Calculated properties

[HSE06@PBE] rocksalt FLi: calculated band gap Eg = 11.47 eV; vs measured: band gap = 13.6 eV (direct, at zone centre)
[DFT-PBEsol] As₆BIn₃Y₂ (Cm): calculated band gap Eg = 0.00 eV
[DFT-PBEsol] HfN₃TiZr (P3m1), uniaxially strained by +1.6% along [112̄0]: calculated band gap Eg = 0.00 eV
[PBE0@PBE] HfO₈Sn₃ (P2/m): calculated band gap Eg = 4.11 eV
[DFT-HSE06] matlockite (PbFCl) (P4/nmm), -1.5% biaxial strain in the (001) plane: calculated band gap Eg = 4.46 eV; vs measured: unstrained PbFCl (P4/nmm): band gap = 5.2 eV (single crystal, reflection spectroscopy)
[PBE0@PBE] Mo₃S₆Se₂W (Cm), at p = 4 GPa: calculated band gap Eg = 1.71 eV
[DFT-HSE06] herzenbergite (SSn): calculated band gap Eg = 1.44 eV; vs measured: band gap = 1.01 eV (powder, diffuse reflectance spectroscopy)
[PBE+D3(BJ)] Mo₃Te₈W (Pm), ε_biax = -2% in the (001) plane: calculated band gap Eg = 0.00 eV